Calculated properties

| Compound | Space group | System | expt. | Functional | Theoretical bandgap [eV] |
|---|---|---|---|---|---|
| MgCu6In | No. 187 | - | - | hybrid DFT (HSE06) | 0.00 |
| Cd3GeI8 | No. 166 | ε_biax = -0.5% in the (0001) plane | - | HISS | 2.73 |
| TiGe2C3 | P63mc | on the lattice of TiSi2C3 | - | hybrid DFT (HSE06) | 1.63 |
| ε-Bi2O3 | Pccn | -3% biaxial strain in the (100) plane | unstrained Bi2O3 (P21/c): band gap 2.8 eV (approximate) | DD-r2SCANH | 3.65 |
| SrTa2Si2C | No. 123 | - | - | hybrid DFT (HSE06) | 0.00 |
| MgZnSeTe | No. 160 | +1.6% biaxial strain in (0001), no Poisson relaxation | - | DSH | 2.78 |
| InGaMgO4 | No. 74 | - | - | HSE03 | 3.65 |
| In2SeS | Cm | +2% uniaxial strain along [010] | - | HSE06+D3(BJ) | 1.78 |
| ZnHf4InC2 | No. 187 | lattice parameters set to MgHf4InC2 values | - | HISS | 0.00 |
| wurtzite GaN | No. 186 | +2.4% uniaxial deformation along [11-20] | unstrained GaN (wurtzite, P63mc): band gap 3.42 eV | DD-r2SCANH | 3.38 |
| Cu2InAlTe4 | No. 121 | - | - | hybrid DFT (HSE06) | 1.15 |
| NiAuBi3 | No. 11 | [010]–[001] shear strain: +4.5% | - | hybrid DFT (HSE06) | 0.00 |
| NbSi2 | No. 63 | ε_biax = +1.2% in the (001) plane | unstrained NbSi2 (phase not stated): band gap 0 eV (metallic, no gap) | hybrid DFT (HSE06) | 0.00 |
| Ir2Co5NiGe4 | No. 42 | - | - | DFT (PBEsol) | 0.00 |
| LiHfRhSi | No. 216 | - | - | DFT (PBEsol) | 1.74 |
| Mg2Ta2O7 | No. 12 | - | - | mBJ | 5.29 |
| AlZn3 | No. 166 | ε_biax = +1.5% in the (0001) plane | - | DFT-LDA | 0.00 |
| Ba2Zn4Bi3P | C222 | +3% biaxial strain in the (001) plane, other dimensions held | - | hybrid DFT (HSE06) | 0.00 |
| La2IrAg | No. 123 | - | - | r2SCAN+D3(BJ)+SOC | 0.00 |
| Zr2Cu3Ga | No. 166 | - | - | hybrid DFT (HSE06) | 0.00 |
| Pb3SnSTe3 | No. 160 | +2% uniaxial deformation along [0001] | - | TPSSh | 0.82 |
| Ag4Al | No. 71 | lattice parameters set to Mg4Al values | - | DFT (PBEsol) | 0.00 |
| InPS4 | No. 82 | - | band gap 3.44 eV | WC | 2.28 |
| SrScSb | No. 139 | - | - | PBEsol+SOC | 0.00 |